Eu4Bi2O (I4/mmm): theory against experiment

Lattice constant c
- calculated, PBEsol: 16.72 Å
- measured: 17.367 Å

Lattice constant a
- calculated, PBEsol: 4.82 Å
- measured: 4.954 Å